Simulation summary

platinum diselenide, two-dimensional crystal / HSE06@PBE / calculated VBM–CBM gap 1.90 eV
orthorhombic CuNi in Pmmn, -0.75% isotropic strain within the (001) plane / PBEsol / longest Ni bond length in the first coordination shell 2.520 angstrom / perpendicular strain ε⊥ along the (001) normal 0.738 %
orthorhombic yttrium chromite, ISPIN = 1 / LAK (remark: doubtful: it includes the strain energy of another functional's geometry) / total energy with respect to the ferromagnetically initialized calculation 2560 meV per Cr atom
Sc3GaN4 in P21/m / rev-vdW-DF2 (remark: doubtful: it includes the strain energy of another functional's geometry) / enthalpy of formation -1.61 eV/atom
Cd₂PCl, two-dimensional crystal / HSEsol (remark: doubtful) / ionization energy 5.06 eV
cubic perovskite cesium manganese trifluoride, at the lattice parameters of CsCdF₃ / PBEsol (remark: doubtful) / longitudinal sound speed in the polycrystalline material 3.936 km s⁻¹
alpha-cobalt in P6₃/mmc / revPBE / density of states within about 0.2 eV of the Fermi energy 0.898 states/eV per atom / spin polarization near EF -66.98 % / largest atomic spin magnetic moment 1.646 μB; vs lab value: ordered moment = 1.71 μB (powder, for Co)
rhombohedral B₆AlP₇ in R3m / revPBE+D3(BJ) / enthalpy of formation -0.39 eV/atom